Computed values

Compound, Space group, System, Method, Remark, EA [eV], experiment
orthorhombic ordered Si0.5Ge0.5 (100) surface, Pnma, "9.8 Å film, hydrogen-capped", DFT-r2SCAN, -, 3.67, -
rhombohedral SbAsI6, R3, "isolated sheet, 2 layers", r²SCAN+D3(BJ), doubtful, 3.90, -
monoclinic CdSbS2Br (010) surface, C2/m, 5.9 Å film, DFT-PBEsol, -, 4.76, -
CuPt-ordered Ga0.5Al0.5As (11-20) surface, R3m, 16.0 Å film, DFT-r2SCAN, -, 4.17, -
monoclinic BiSb3Se2Te4, Cm, "isolated sheet, 2 layers", DFT-HSE06, doubtful, 4.44, -
monoclinic MgLa2TiO6 (010) surface, P21/c, 8.5 Å film, DFT (LDA), -, 3.12, -
trigonal HgZn2SeTe2 (11-20) surface, P3m1, 6.4 Å film, DFT-PBEsol, -, 3.86, -
MgRuN2, R3m, "(11-20) surface, 8.2 Å film", DFT-PBEsol, -, 3.56, -
Ga3PAs2, Imm2, "(010) surface, 5.9 Å film", DFT-PBEsol, -, 4.93, -
monoclinic Ge2BiSbTe5 (010) surface, Cm, 12.1 Å film, HSEsol, -, 4.01, -
orthorhombic germanium monoselenide, -, "isolated sheet, 3 layers", PBE0@PBE, -, 3.13, GeSe (Pnma): electron affinity 4.27 eV (ionisation energy less the band gap)
Si2N2O, Cmc21, "(010) surface, 5.5 Å film", PBE0@PBE, -, 2.93, -
wurtzite gallium(III) arsenide (11-20) surface, -, 8.1 Å film, HSE06@PBE, -, 3.57, GaAs (F-43m): electron affinity 4.07 eV (p-type)
Ta2O5, Cmmm, "(010) surface, 6.5 Å film", DFT-PBEsol, -, 3.73, Ta2O5 (phase not stated): electron affinity 3.3 eV
rhombohedral WSSe, R3m, "isolated sheet, 2 layers", vdW-DF-cx, doubtful, 3.44, -
ZrSn2PtSe8, P2/m, "sheet, 1 layer", DFT (LDA), -, 5.63, -
tetragonal PbO (lead monoxide), P4/nmm, "isolated sheet, 3 layers", rVV10, -, 2.83, -
GaAl2Sb3, P3m1, "(11-20) surface, 8.8 Å film", DFT-PBEsol, -, 3.90, -
cotunnite-type calcium dihydride (010) surface, -, 5.3 Å film, PBE0@PBE, -, 0.57, -
M'-type yttrium orthotantalate (010) surface, -, 16.3 Å film, AM05, -, 3.33, -
rhombohedral Li2NbBiO6 (11-20) surface, R-3, 7.8 Å film, HSE06@PBE, -, 5.80, -
trigonal ordered Cs0.5K0.5Br (11-20) surface, P-3m1, 9.4 Å film, vdW-DF2, -, 1.70, -
Ge2Si3, C2/m, "(100) surface, 9.8 Å film, hydrogen-capped", DFT-HSE06, -, 3.27, -
monoclinic BiSbS3, C2/m, "isolated sheet, 1 layer", r²SCAN+D3(BJ), -, 5.11, -